With DFT-PBE, we obtain for HfGeO$_{4}$ [Cmmm] (under biaxial strain of +1% in the (001) plane) a mean electron effective mass of 0.35 m_e.

With DFT-r2SCAN, we obtain for ScAl3O6 [Cm] (+3.6% biaxial strain in the (100) plane, other dimensions held) a calculated smallest direct gap of 4.737 eV.

Calculations on HfP2S6 [Fdd2] with DFT (LDA) yield a calculated band gap of 2.3 eV.

With MACE-MPA-0 (machine-learned potential), we obtain for Re3Rh5 [Pmm2] a lowest optical phonon at the zone centre (negative if imaginary) of 80.06 cm⁻¹.

With DFT-r2SCAN, we obtain for TaHf$_{2}$Si$_{3}$C$_{6}$ [P3m1] (keeping the TaTi$_{2}$Si$_{3}$C$_{6}$ lattice) (remark: doubtful: the average over energy may be far from the value at the Fermi level itself, and can even change the other way) a density of states within about 0.4 eV of the Fermi level of 0.164 states/eV per atom.

Calculations on RuCoAl$_{2}$ [P4/mmm] with MACE-MPA-0 (machine-learned potential) yield a formation energy of -0.6 eV/atom.

With LDA+U, we obtain for MgZn$_{2}$O$_{3}$ [P3m1] a volume of 11 Å³/atom.

Calculations on W$_{3}$GeSi$_{5}$ [Fmm2] with DFT-r2SCAN yield a longest distance from Si to its first shell of neighbours of 2.668 Å.

With r2SCAN+D3(BJ)-ATM, we obtain for LaLuAl$_{2}$O$_{6}$ [P4/mmm] (remark: without LO-TO splitting) a highest zone-center phonon frequency of 847 cm-1.

Calculations on face-centered cubic Sb with DFT-PBEsol yield a density of states within about 0.2 eV of the Fermi level of 0.693 states/eV per atom and a mean Fermi velocity of 13.98 10⁵ m/s.

With DFT-PBEsol, we obtain for diamond-structure Pb a volume of 41 Å³/atom. When Pb (Fm-3m) is measured, the volume is 30.33 Å³/atom (diffraction).

Calculations on ordered Sn$_{0.25}$Si$_{0.75}$O$_{2}$ [P3m1] with RPBE (remark: doubtful: it includes the strain energy of another functional's geometry) yield a formation energy of -2.1 eV/atom.

Calculations on LaB$_{6}$ [Pm$\bar{3}$m] (under 5 GPa pressure) with PET-MAD-S 1.6 (machine-learned potential) yield a lowest optical phonon at the zone centre (negative if imaginary) of 147.8 cm⁻¹.

With DFT-r2SCAN, we obtain for hcp Pd ([1$\bar{1}$00], [0001] shear strain component = +4.5%) a lowest optical phonon at the zone centre (negative if imaginary) of 57.74 cm⁻¹.

With PBE+D3(BJ), we obtain for SnZnO$_{2}$ [P4mm] (under 2 GPa pressure) a volume of 16 Å³/atom.

Calculations on ordered Hf$_{0.5}$Zr$_{0.5}$SiO$_{4}$ [I$\bar{4}$m2] (+1.2% axial strain in the [100] direction) with DFT-PBE (remark: doubtful) yield a mean electron effective mass of 2.20 m_e.

With DFT-PBE, we obtain for BeZnS2 [P3m1] (-1.5% biaxial strain in the (0001) plane) an energy relative to the unstrained cell of 4.394 meV/atom and a mean in-plane stress, positive in tension of -2.631 GPa.

With CHGNet 0.3.0 (machine-learned potential), we obtain for InCu$_{3}$O$_{2}$ [R$\bar{3}$m] (under biaxial strain of +3.6% in the (0001) plane) an energy relative to the unstrained cell of 6.998 meV/atom and a mean in-plane stress, positive in tension of 2.150 GPa.

With rVV10, we obtain for ordered PbS$_{0.25}$Se$_{0.25}$Te$_{0.5}$ [R3m] a calculated band gap of 0.3 eV.

Calculations on Fe2PtNi [Cmmm] (-1% biaxial strain in the (010) plane) with DFT-PBEsol yield a net magnetic moment of 1.6 μB/atom.

Calculations on Pb$_{2}$CGe [P3m1] with DFT (LDA) (remark: without LO-TO splitting) yield a highest zone-center phonon frequency of 480 cm-1.

Calculations on AsTe [Fm-3m] with DFT-r2SCAN yield a volume of 26 Å³/atom.

With DFT-r2SCAN, we obtain for Rb2Ni3S4 [Fmmm] a formation energy of -0.9 eV/atom.

Calculations on L1₁-ordered PtCu (-1% axial strain in the [0001] direction) with DFT-PBE yield a lattice constant a of 2.744 Å, a lattice constant c of 12.87 Å, a density of 15.36 g/cm³, a mean distance to the nearest neighbour of 2.667 Å, a shortest distance from Cu to its first shell of neighbours of 2.667 Å and a longest distance from Cu to its first shell of neighbours of 2.744 Å. Experiment gives unstrained PtCu (L1_1 (rhombohedral, ordered), R-3m) a = 2.7, c = 12.9 Å. Experiment gives unstrained PtCu (rhombohedral mineral, R-3m) a density of 15.63 g/cm³ (calculated from X-ray cell).

With rev-vdW-DF2, we obtain for Mo2SSeTe2 [P3m1] (+1% biaxial strain in the (0001) plane) (remark: doubtful: the gap is so narrow that the bands may be crossed or inverted) a calculated band gap of 0.1 eV.

Calculations on NiCu [P4/mmm] (keeping the AuCu lattice) with DFT-PBE yield a net magnetic moment of 0.2 μB/atom.

Calculations on RuSi [P63/mmc] (started as wurtzite) with DFT-PBEsol yield a density of 6.433 g/cm³, a mean distance to the nearest neighbour of 2.328 Å, a lattice constant a of 4.032 Å, a lattice constant c of 4.737 Å and a shortest distance from Ru to another atom of 2.328 Å. Experimentally, RuSi (cubic) has a density of 8.246 g/cm³.

With MACE-MPA-0 (machine-learned potential), we obtain for AuScO$_{2}$ [P6$_{3}$/mmc] a formation energy of -2.3 eV/atom.

Calculations on α-quartz BeF$_{2}$ with DFT-PBE yield a mean electron effective mass of 0.67 m_e.

With DFT-PBEsol, we obtain for In$_{2}$GaTe$_{2}$Se [P3m1] (under biaxial strain of -1.5% in the (0001) plane) a strain normal to the (0001) plane of 1.845 %.

Calculations on Pd8Ge3Si [Pmm2] with DFT-PBEsol yield a lattice constant a of 4.330 Å, a lattice constant b of 5.567 Å, a lattice constant c of 7.191 Å, a density of 10.51 g/cm³ and a mean distance to the nearest neighbour of 2.506 Å.

With DFT-PBEsol, we obtain for PdNiSi2 [Pmc21] (-2.4% uniaxial strain along [100]) (remark: doubtful) an energy relative to the unstrained cell of 2.427 meV/atom.